Calculated properties

formula, space group, functional, volume [Å³/atom], experiment
Li₄Ge₅O₁₂, P1̄, r2SCAN meta-GGA, 9.9, volume 9.88 Å³/atom (diffraction)
rubidium sodium yttrium iodide (Rb₂NaYI₆), Fm3̄m, r2SCAN+rVV10, 43.9, -